First-principles data

Q: What does DFT-PBEsol give for a neutral gallium antisite on the phosphorus site (GaP) in Al3 As2 Ga1 P1 Sb1 (space group Pm, #6) (32-atom cell, from the pure elements)?
A: The formation energy is 2.42 eV.

Q: What does DFT (LDA) give for As1 P1 (space group Cmc2$_1$, #36) (remark: doubtful: it includes the strain energy of another functional's geometry)?
A: The energy of mixing from P and As in the Cmce structure is 43.36 meV/atom.

Task: estimate the PBEsol+D3 result for a nanosheet of ordered SnS$_{0.5}$Se$_{1.5}$ (space group Cm, #8) (1 layer).
Answer: calculated smallest direct gap 1.024 eV

Q: What does DFT-r2SCAN give for O8 Sn3 Ti1 (space group P3m1, #156)?
A: The calculated band gap is 3.12 eV.

Task: estimate the DFT (LDA) result for Cs2 Mn1 S2 (space group Ibam, #72).
Answer: largest spin moment on one atom 4.572 μB

Q: What does DFT-PBE give for the (11-20) surface of SrLa (space group P-6m2) (9.6 Å film)?
A: The work function is 2.60 eV.

Q: What does DFT-PBEsol give for a thin (110)-oriented layer of N1 Sc1 (about 10 Å thick, with Zr for the outermost Sc)?
A: The work function is 2.93 eV.

Q: What does PBE+D3 give for a nanosheet of B1 N1?
A: The electron affinity is 1.22 eV.

Q: What does DFT-PBE give for the WC-type NbN(11-20) surface (5.9 Å film)?
A: The mean distance to the nearest neighbour is 2.118 Å, the distance between the film's outermost nuclei is 4.233 Å and the shortest distance between two atoms is 2.056 Å.

Q: What does r²SCAN+rVV10 give for Ag3 Cd1 Mg2 (space group P-3m1, #164)?
A: The density of states within about 0.4 eV of the Fermi level is 0.264 states/eV per atom.

Task: estimate the DFT-PBEsol result for a titanium-on-hafnium substitution (TiHf) in Co7 Ge6 Hf4 (space group Im-3m, #229) (25% Ti).
Answer: lattice constant a 7.715 Å, mean distance from the doped site to its 12 nearest neighbours 2.725 Å and change in volume per atom -1.715 %

Q: What does DFT (LDA) give for Ge3Sb2SeS2Te3 (space group Cm)?
A: The hole mass (harmonic mean over directions) is 0.392 m_e.

Q: What does rev-vdW-DF2 give for a nanosheet of Ge2 S5 Sb1 Sc1 (space group P3m1, #156) (2 layers) (remark: doubtful)?
A: The work function is 6.60 eV.

Q: What does DFT (LDA) give for Co1 Ni1 Pd2 (space group R3m, #160)?
A: The density of states within about 0.4 eV of the Fermi level is 1.391 states/eV per atom, the spin polarisation near the Fermi level is -57.10 % and the largest spin moment on one atom is 1.881 μB.

Experimentally, WC (P-6m2) has a = 2.9, c = 2.8 Å (hexagonal).
Q: What does DFT-PBEsol give for hexagonal WC (space group P-6m2, #187)?
A: The lattice constant a is 2.901 Å and the lattice constant c is 2.831 Å.

Task: estimate the r²SCAN+rVV10 result for Mo3 S5 Ta1 Te3 (space group Pm, #6).
Answer: density of states within about 0.4 eV of the Fermi level 0.280 states/eV per atom

Q: What does WC give for Ag1 Al6 Co3 Ru2 (space group P-3m1, #164)?
A: The density of states within about 0.4 eV of the Fermi level is 0.523 states/eV per atom, the spin polarisation near the Fermi level is -0.77 % and the largest spin moment on one atom is 0.099 μB.

Task: estimate the DFT-PBE result for a thin (100)-oriented layer of ordered W$_{0.5}$Mo$_{0.5}$ (about 8 Å thick, with Nb for the outermost Mo).
Answer: mean distance to the nearest neighbour 2.676 Å, height between the outermost atoms 6.426 Å and distance from a replaced site to the nearest atom of the rest of the film 2.756 Å

Q: What does DFT-PBEsol give for the Ta$_2$GaC MAX phase(11-20) surface (space group P6$_3$/mmc, #194) (6.2 Å film)?
A: The mean distance to the nearest neighbour is 2.243 Å, the distance between the film's outermost nuclei is 4.614 Å and the shortest distance between two atoms is 2.051 Å.

Experimentally, CaAlSi (P-6m2) has a band gap of 0 eV (a metal, no gap).
Q: What does PBE+D3 give for 1H-CaAlSi (space group P-6m2)?
A: The calculated band gap is 0.00 eV.

Q: What does DFT-PBEsol give for the Ag2 Li1(001) surface (space group P2/m, #10) (6.9 Å film)?
A: The density of states within about 0.2 eV of the Fermi level is 0.336 states/eV per atom.

Task: estimate the PET-OMat-S (machine-learned potential) result for the B2 C1 Ni2 Y1(100) surface (space group I4/mmm, #139) (5.3 Å film).
Answer: surface energy 2.06 J/m²

Q: What does DFT-PBEsol give for an iron-on-cobalt substitution ($\mathrm{Fe_{Co}}$) in A15 V$_3$Co (1 in 8)?
A: The density of states within about 0.4 eV of the Fermi level is 0.937 states/eV per atom.

Q: What does PET-OMat-S (machine-learned potential) give for Ga6As2PSb3 (space group P31m)?
A: The bulk modulus is 51 GPa.

Task: estimate the DFT (LDA) result for a nanosheet of Cl6 Fe1 Ru1 (space group R3, #146) (2 layers) (remark: doubtful).
Answer: work function 6.40 eV

Task: estimate the DFT-PBE result for Ti4Co4Sb3As (space group P-43m).
Answer: bulk modulus 145 GPa

Q: What does r²SCAN+SOC give for a neutral barium antisite on the strontium site (BaSr) (next to 4 Ba and 4 Sr) in ordered Ba$_{0.25}$Sr$_{0.75}$ (space group Fm-3m, #225) (32-atom cell, Ba-rich) (remark: doubtful: it includes the strain energy of another functional's geometry)?
A: The formation energy is -0.01 eV.

Q: What does PBE+D3 give for the Ag2 O3(010) surface (space group Fdd2, #43) (9.7 Å film)?
A: The calculated band gap is 0.17 eV.

Q: What does DFT-r2SCAN give for Cu1 In1 S1 Se1 (space group Cc, #9)?
A: The formation energy is -0.60 eV per atom.

Q: What does PBE+D3(BJ) give for a neutral molybdenum-site vacancy (VMo) (site 1 of 4) in ordered MoS$_{0.25}$Se$_{1.75}$ (space group P3m1, #156) (36-atom cell, from the pure elements)?
A: The formation energy is 5.72 eV.

Task: estimate the mBJ result for K1 O1 S1 Y1 (space group P2/m, #10).
Answer: electron effective mass 0.67 electron masses

Q: What does DFT (LDA) give for a nanosheet of 1T-CrTe$_2$ (4 layers)?
A: The magnetic moment is 0.79 μB per atom.